Computed values

compound	symmetry	system	method	V/N [Å³/atom]	experiment
FeNi2Te4	C2/m	-	PET-OMat-S (machine-learned potential)	20.1	-
Nb2AlN	P6_3/mmc	-2.4% biaxial strain in the (10-10) plane	GGA-PBEsol	13.4	-
Ta7W	Cmmm	-	EAM (force field)	17.7	-
NbRu4Al3	Cmmm	-1.6% biaxial strain in the (100) plane	r²SCAN	13.6	-
AuPd2CoSn2	P3m1	-	HSE	16.3	-
Co6CuAu	P2/m	-	N12	11.6	-
TiTaMoCo	F-43m	-	DFT-LDA	14.2	-
V5Rh6Ni	Immm	-	PET-MAD-S 1.6 (machine-learned potential)	13.3	-
SrMnInP	P4/nmm	-	GGA-PBEsol	22.0	-
CaCu6Si2	P4/mmm	-	PET-OMAD-S (machine-learned potential)	13.8	-
Al2SSe2	Cc	-	r²SCAN	24.3	-
Ti4FeAu3	P4/mmm	-	MACE-MPA-0 (machine-learned potential)	16.1	-
chalcopyrite MgSiP2	-	-	PBEsol+D3(BJ)	20.2	volume 20.65 Å³/atom (diffraction)
MnPtCoSn	F-43m	-	GGA-PBEsol	14.7	-
VPdAu	Pmmm	-2% uniaxial strain along [001]	GGA-PBEsol	14.5	-
Li2SiO3	Cmc2_1	+2.4% uniaxial strain along [010]	DFT-LDA	9.7	unstrained Li2SiO3 (Cmc21): volume 9.84 Å³/atom (diffraction)